First-principles data

InGaSb2 in P3m1 (+2% biaxial strain in the (0001) plane) was studied in DFT-PBEsol (remark: without LO-TO splitting), where its ω_max(Γ) equals 199 cm-1. InB₄P₅ in Cm was studied in PET-OMAD-S (machine-learned potential) (remark: without LO-TO splitting), where its ω_max(Γ) equals 749 cm-1. Within PET-MAD-S 1.6 (machine-learned potential), WTi in P2₁/m (biaxially strained by +1.5% in the (001) plane) (remark: without LO-TO splitting) is found to have an ω_max(Γ) of 254 cm-1. Within PET-OMat-S (machine-learned potential), WZrN2 in Pmma (remark: without LO-TO splitting) is found to have an ω_max(Γ) of 544 cm-1. Within SevenNet-l3i5 (machine-learned potential), Zr2NbO6 in Immm (remark: without LO-TO splitting) is found to have an ω_max(Γ) of 576 cm-1. Within DFT (LDA), CdZnSeTe in Pmm2 (-1% biaxial strain in the (001) plane) (remark: without LO-TO splitting) is found to have an ω_max(Γ) of 195 cm-1. VTa₃O₁₀ in Pm was studied in PET-MAD-S 1.6 (machine-learned potential) (remark: without LO-TO splitting), where its ω_max(Γ) equals 983 cm-1. Within PET-OMat-S (machine-learned potential), SbFeO₃ in P4mm (remark: not the ground state; without LO-TO splitting) is found to have an ω_max(Γ) of 650 cm-1. Within PBEsol+D3, GaIn₃As₂Sb₂ in P4̄m2 (remark: without LO-TO splitting) is found to have an ω_max(Γ) of 223 cm-1. InScAl2N4 in R-3m was studied in PET-OMat-S (machine-learned potential) (remark: without LO-TO splitting), where its ω_max(Γ) equals 695 cm-1. Within DFT-PBE, zinc-blende InSb in F-43m (remark: without LO-TO splitting) is found to have an ω_max(Γ) of 165 cm-1. In the lab, it shows a highest zone-centre phonon of 179.6 cm⁻¹ (zincblende, 300 K, polarized micro-Raman). Within PET-OMAD-S (machine-learned potential), SnCdSeTe in P3m1 (lattice fixed to that of CdZnSeTe) (remark: without LO-TO splitting) is found to have an ω_max(Γ) of 224 cm-1.